First-principles data

Calculations on Ta₂Zn₃Pt₃ [#26] (2 + 2 superlattice) with r2SCAN yield an average bond length from Pt to its 12 closest atoms of 2.808 Å.
With PBEsol, we obtain for Zr₄CuZnGa₂ [#166] an average volume per atom of 17.8 Å3/atom.
With r2SCAN, we obtain for Pb₃SeSI₂ [#8] (1 + 1 superlattice) a density of 6.401 g/cc, a mean nearest-neighbour distance of 2.965 Å, a lattice parameter a of 14.28 Å, a unit-cell edge length b of 4.351 Å, a c of 8.346 Å and a cell angle beta (conventional cell) of 99.15 °.
With PET-MAD-S 1.6 (machine-learned potential), we obtain for Re₂S₂TeSe [#44] (1 + 1 superlattice) a formation enthalpy of -0.53 eV per atom.
With r2SCAN, we obtain for Ca₄CdPb₂ [#166] an average volume per atom of 32.2 Å3/atom.
With r2SCAN, we obtain for Pt₂Pd₂Ni₂AlGa [#47] (1 + 1 superlattice) (remark: doubtful) an average volume per atom of 13.5 Å3/atom.
With EAM (force field), we obtain for AgAu [#57] (2 + 2 superlattice) a bulk modulus B of 126 GPa.
Calculations on GePbC [#109] with PBEsol (remark: doubtful: the cell's symmetry or starting geometry may have kept it from a lower structure) yield an average volume per atom of 20.0 Å3/atom.
Calculations on NbCrN [#129] with PET-OMat-S (machine-learned potential) yield an average volume per atom of 11.4 Å3/atom. Experimentally, it has a volume of 11.36 Å³/atom (diffraction).
With r2SCAN, we obtain for IrRh₂Ga₃ [#123] a near-Fermi-level density of states (DOS, window half-width ≈ 0.4 eV) of 0.400 states/eV per atom.
Calculations on NbCo4Cu [F-43m] with r2SCAN yield a lattice parameter a of 6.627 Å, a density of 8.950 g/cc, a mean nearest-neighbour distance of 2.477 Å and an average bond length from Nb to its 16 closest atoms of 2.778 Å.
With r2SCAN+D3(BJ), we obtain for Ac2H2ClFI2 [R3m] (2 + 2 superlattice) an average volume per atom of 25.7 Å3/atom.
With PBEsol, we obtain for RuPS [#14] a direction-averaged hole mass mh (harmonic mean) of 0.678 m₀.
Calculations on Al₃BiTe₂ [#139] with PBEsol yield an average volume per atom of 24.6 Å3/atom.
With PBEsol, we obtain for Rh2PtTi2Al2 [R3m] (1 + 1 superlattice) a direction-averaged hole mass mh (harmonic mean) of 1.013 m₀, a VRH shear modulus G of 91.53 GPa, a Young's modulus (Voigt–Reuss–Hill average) of 235.0 GPa, a highest Gamma-point phonon wavenumber of the calculated cell of 339.0 cm^-1, a ν (Hill average) of 0.284 and a longitudinal wave velocity of the polycrystalline aggregate of 5.961 km/s.
Calculations on CaUSi₄ [#51] (2 + 2 superlattice) with r2SCAN (remark: not the ground state; doubtful: it relaxed to a cell whose proportions differ from the given one's by over 8%) yield a theoretical band gap of 0.00 eV.
Calculations on Sr₂AuBi [#225] with PBEsol yield an average volume per atom of 30.3 Å3/atom.
With r2SCAN, we obtain for SrCaTi₂O₆ [#123] (2 + 2 superlattice) a lowest photon energy hν with α ≥ 10 μm⁻¹ of 3.123 eV, an optical reflectance for 589 nm light of 18.70 %, a n(589 nm) of 2.524, an extinction coefficient k at 589 nm of 0.000 and a n(193 nm) of 1.725.
Calculations on Zn₂SnGeAs₄ [#82] (1 + 1 superlattice) with PET-OMAD-S (machine-learned potential) (remark: doubtful: a label or description may not fit the structure that was computed) yield an average volume per atom of 23.7 Å3/atom.
With LDA, we obtain for HfZrTi₂N₄ [#10] a theoretical band gap of 0.00 eV.
Calculations on LaCuZn₂Ge [#44] with PET-OMat-S (machine-learned potential) yield an average volume per atom of 19.1 Å3/atom.
With r2SCAN, we obtain for YBiO₃ [#156] (1 + 1 superlattice) an average volume per atom of 14.6 Å3/atom.
With PET-OMat-S (machine-learned potential), we obtain for Ti₂Co₂SiGe [#11] (2 + 2 superlattice) a bulk modulus B of 167 GPa.
Calculations on Cd₂SiGeN₄ [#17] (2 + 2 superlattice) with r2SCAN yield a me* of 0.22 m₀.
Calculations on InBiTe2 [R-3m] with r2SCAN+D3(BJ) yield a theoretical band gap of 0.00 eV.
Calculations on Pb2SeS [P4/nmm] (2 + 2 superlattice) with PBEsol yield an average volume per atom of 27.1 Å3/atom.
With r2SCAN, we obtain for SrGeO₃ [#221] an average volume per atom of 11.1 Å3/atom. In the lab, SrGeO3 (C2/c) shows a volume of 15.91 Å³/atom (293 K, diffraction).
With PBEsol0, we obtain for WMoAsPBr2 [P3m1] (1 + 1 superlattice) a theoretical band gap of 1.41 eV.
Calculations on In₂GaAlSb₂As₂ [#8] (2 + 2 superlattice) with PBE0 yield a theoretical band gap of 1.19 eV.
Calculations on ordered Hf₀.₅Zr₀.₅B₂ [#191] (1 + 1 superlattice) with r2SCAN yield a formation enthalpy of -1.07 eV per atom.
Calculations on Hf₂Zr₂MnFe₃ [#123] (4 + 4 superlattice) with HISS (remark: doubtful: the cell isn't fully relaxed) yield a near-Fermi-level density of states (DOS, window half-width ≈ 0.4 eV) of 0.650 states/eV per atom, a spin polarisation in the vicinity of the Fermi level of -27.07 % and a max. atomic spin moment ms of 4.388 μ_B.
Calculations on BeHgSiGeAs₄ [#82] (3 + 3 superlattice) with PBEsol yield a formation enthalpy of -0.05 eV per atom.